Computed values

Calculations on tetragonal barium hafnium oxide (Ba4Hf3O10) (space group I4/mmm, No. 139) with DFT-r2SCAN yield a net magnetic moment μ of 0.00 Bohr magnetons per atom. With DFT-r2SCAN, we obtain for Ruddlesden-Popper Sr4Fe3O10 (remark: the magnetic order is undecided) a net magnetic moment μ of 0.69 Bohr magnetons per atom. Calculations on VFeCoGa (space group F-43m) with DFT-r2SCAN yield a net magnetic moment μ of 0.00 Bohr magnetons per atom. With DFT-r2SCAN, we obtain for hexagonal intermetallic YbPdIn (space group P-62m, No. 189) a net magnetic moment μ of 0.00 Bohr magnetons per atom. Calculations on orthorhombic dimanganese boride with DFT-r2SCAN yield a net magnetic moment μ of 0.00 Bohr magnetons per atom. With DFT-PBEsol, we obtain for hexagonal intermetallic GdHg3 (space group P6_3/mmc, No. 194) (remark: the magnetic order is undecided) a net magnetic moment μ of 1.78 Bohr magnetons per atom. Calculations on monoclinic niobium vanadium oxide (NbVO4) (space group P2_1/c, No. 14) with r2SCAN+U yield a net magnetic moment μ of 0.00 Bohr magnetons per atom. With DFT-r2SCAN, we obtain for monoclinic gadolinium nickel boride (GdNi2B2) (space group C2/c, No. 15) (remark: the magnetic order is undecided) a net magnetic moment μ of 1.44 Bohr magnetons per atom. With DFT-r2SCAN, we obtain for trigonal potassium iron aluminum hydride (KFeAlH6) (space group P312, No. 149) a net magnetic moment μ of 0.00 Bohr magnetons per atom. With r2SCAN+U, we obtain for popovite (Cu5O2(AsO4)2) a net magnetic moment μ of 0.00 Bohr magnetons per atom. Calculations on orthorhombic sodium barium aluminum hydride (NaBaAlH6) (space group Pnma, No. 62) with DFT-r2SCAN yield a net magnetic moment μ of 0.00 Bohr magnetons per atom. With OFR2, we obtain for alpha-dicobalt silicide a net magnetic moment μ of 0.32 Bohr magnetons per atom. With DFT-r2SCAN, we obtain for tetragonal neodymium aluminum germanide (NdAlGe) (space group I4_1md, No. 109) (remark: 4f moments left out) a net magnetic moment μ of 0.00 Bohr magnetons per atom. In the lab, it shows a saturation moment per atom of 0.9367 μB (tetragonal LaPtSi type, 1.8 K, high-field magnetisation). Calculations on orthorhombic cesium samarium manganese selenide (CsSmMnSe3) (space group Cmcm, No. 63) with r2SCAN+rVV10 (remark: 4f moments left out) yield a net magnetic moment μ of 0.00 Bohr magnetons per atom. With r2SCAN+rVV10, we obtain for CaSbO2I (space group P21/m) a net magnetic moment μ of 0.00 Bohr magnetons per atom. With r2SCAN+rVV10, we obtain for monoclinic YI2Cl (space group C2/m, No. 12) a net magnetic moment μ of 0.00 Bohr magnetons per atom.